DFT-r2SCAN run on LiMn2AgAs2 (P4/nmm) finished: volume = 18.7 Å³/atom
r2SCAN+U run on AgWF8 (P21/m) finished: volume = 13.6 Å³/atom
DFT-r2SCAN run on BaSrAgRuO5 (No. 47) finished: volume = 14.8 Å³/atom
r2SCAN+rVV10 run on Cs2Mn4SnSb2 (No. 139) finished: volume = 29.1 Å³/atom
DFT-PBE run on Nb2MoRh (No. 131) finished: volume = 16.6 Å³/atom
r2SCAN+rVV10 run on CsCu2I3 (No. 82) finished: volume = 36.3 Å³/atom [observed: CsCu2I3 (Cmcm): volume 35.30 Å³/atom (diffraction)]
DFT-PBE run on alpha-plumbous fluoride finished: volume = 17.0 Å³/atom [observed: volume 15.91 Å³/atom (diffraction)]
r2SCAN+U run on Li3Mn2O5 (No. 2) finished: volume = 8.6 Å³/atom
DFT-r2SCAN run on VRe5B3 (C2), no spin finished: volume = 11.3 Å³/atom
r2SCAN+rVV10 run on AgTaSi2Se6 (P-31c) finished: volume = 23.9 Å³/atom
DFT-r2SCAN run on BaPbSiO3(SeO3) (No. 8) finished: volume = 16.1 Å³/atom
DFT-r2SCAN run on GdSbO4 (No. 88) finished: volume = 13.0 Å³/atom
DFT-PBE run on Ba3ScS4Cl (No. 140) finished: volume = 28.7 Å³/atom
r2SCAN+rVV10 run on LaPt2Ge (No. 194) finished: volume = 20.6 Å³/atom
DFT-r2SCAN run on Ni3GaAl2 (No. 123) finished: volume = 11.8 Å³/atom
DFT-r2SCAN run on Ca4Bi2Se2S5 (No. 166) finished: volume = 25.6 Å³/atom
DFT-PBE run on CaNiSb (Pnma) finished: volume = 21.0 Å³/atom
DFT-HSE06 run on SbAsO4 (No. 11) finished: volume = 16.3 Å³/atom [observed: volume 14.65 Å³/atom (diffraction)]
r2SCAN+rVV10 run on BaHgF4 (I41/amd) finished: volume = 16.6 Å³/atom
r2SCAN+U run on CaCoTc2O6 (No. 7) finished: volume = 11.0 Å³/atom
DFT-r2SCAN run on LaNiSn (No. 62) finished: volume = 22.4 Å³/atom
DFT-PBE run on Tm3O3ICl2 (C2/m) finished: volume = 23.4 Å³/atom
DFT-r2SCAN run on RbPt4P (No. 123) finished: volume = 21.5 Å³/atom
HSE06+D3 run on strontium diiodide (SrI2) (No. 62) finished: volume = 40.3 Å³/atom [observed: volume 42.38 Å³/atom (diffraction)]